Computed values

[DFT (PBEsol)] RuO2 in C2/m, (100) surface, 13.8 Å film: surface energy per unit area = 1.19 J/m^2
[DFT-LDA] TlGe3SbTe5 in No. 8, bismuth incorporated on the tellurium sublattice (site 3 of 5), 1 out of 15 (remark: doubtful: it includes the strain energy of another functional's geometry): substitution energy = 0.91 eV
[r²SCAN+rVV10] rhombohedral Bi2Te3 in R-3m, Se substituting for Bi, 1 in 14: calculated width of the largest electronic gap close to E_F = 0.722 eV, calculated occupied-unoccupied gap = 0.000 eV [experiment: undoped Bi2Te3 (rhombohedral tetradymite, R-3m): band gap = 0.13 eV (earlier experiments)]
[DFT (PBEsol)] Sr4GaBi in No. 15, (010) surface, 14.7 Å thick film: electron work function = 2.61 eV
[MS1] YScZnIn in No. 216, (110) surface, 5.0 Å thick film: electron work function = 3.43 eV
[optB86b-vdW] TiTaSn, (001)-cut slab, ≈7 Å thick, Sn → Sb substitution at the outermost Sn sites: D(E) averaged from about 0.2 eV below to about 0.2 eV above E_F = 0.727 states/eV per atom
[HSE06 hybrid DFT] In2AlPAs2 in No. 156, germanium incorporated on the arsenic sublattice (site 3 of 4), 1 out of 16 (remark: doubtful: a missing or small moment may come from starting with too little spin, or none): net magnetic moment of the simulation cell (spin only) = 0.000 μB, largest atomic spin magnetic moment = 0.000 μB
[PBEsol+DMFT] Hf4TiC5 in No. 87: largest lasting magnetic moment of any d shell in the paramagnetic regime = 0.034 μB, maximum instantaneous local moment of a d shell = 1.471 μB, quasiparticle mass enhancement = 1.010
[r²SCAN+rVV10] Al6PAs5 in No. 21: calculated width of the largest electronic gap close to E_F = 1.676 eV, calculated occupied-unoccupied gap = 1.676 eV
[r²SCAN+D3(BJ)] Y2ZrAs3 in No. 139, (110) surface, 5.6 Å thick film: electron work function = 3.45 eV
[PET-OMat-S (machine-learned potential)] HfRh2Ga in I4/mmm, neutral Hf vacancy, 32-atom cell, from the pure elements: formation energy = 3.26 eV
[r2SCAN meta-GGA] La2Pt2Ge3 in P21/m, Ga substituting for Ge (3-fold site), 1 in 12: substitution energy = 0.07 eV
[DFT (PBEsol)] TiAl3-type TaPd3, magnesium incorporated on the palladium sublattice (site 1 of 2), 1 out of 27: D(E) averaged from about 0.4 eV below to about 0.4 eV above E_F = 0.416 states/eV per atom
[r2SCAN meta-GGA] WZ InP, lithium incorporated on the indium sublattice, 1 out of 18 (remark: doubtful): substitution energy = 1.71 eV
[HSE06 hybrid DFT] Au3Al2 in No. 166, neutral aluminum-on-gold antisite defect (12-fold site), simulation box of 35 atoms: D(E) averaged from about 0.4 eV below to about 0.4 eV above E_F = 0.291 states/eV per atom
[r2SCAN meta-GGA] RbCaSb in No. 129, (100) surface, 10.7 Å thick film: ionization potential = 3.36 eV
[r²SCAN+rVV10] KB2TaO6 in No. 31, nitrogen incorporated on the oxygen sublattice (site 2 of 4), 1 out of 24: net magnetic moment of the simulation cell (spin only) = 1 μB, largest atomic spin magnetic moment = 0.667 μB
[HSE06 hybrid DFT] LiCrSe2 in R-3m: calculated bandgap energy = 1.34 eV
[SevenNet-l3i5 (machine-learned potential)] ZnAl2Se2S2 in P-42m: single-crystal elastic constant C44 = 33.01 GPa, highest Γ-point phonon frequency of the simulation cell = 443.5 cm⁻¹, isotropic Poisson ratio (VRH) = 0.267, polycrystalline longitudinal sound velocity = 4.812 km/s, S-wave velocity of the polycrystalline material = 2.713 km/s, θ_D from elastic constants = 316.8 K
[r2SCAN meta-GGA] D019 WIr3 in P63/mmc, (10-10) surface, 19.0 Å film: electron work function = 5.08 eV
[DFT (PBEsol)] K2PdF4 in No. 123, neutral vacant potassium site, simulation box of 28 atoms: net magnetic moment of the simulation cell (spin only) = 1 μB, largest atomic spin magnetic moment = 0.187 μB
[SG4] Hg3STe2 in Cmc21, (100) surface, 13.4 Å film: electron affinity χ = 4.45 eV
[DFT (PBEsol)] Nb2Pt, (101)-cut slab, ≈12-Å-thick layer: D(E) averaged from about 0.2 eV below to about 0.2 eV above E_F = 1.145 states/eV per atom
[EAM (force field)] Co2NiCu in No. 160: volume = 11.2 Å3/atom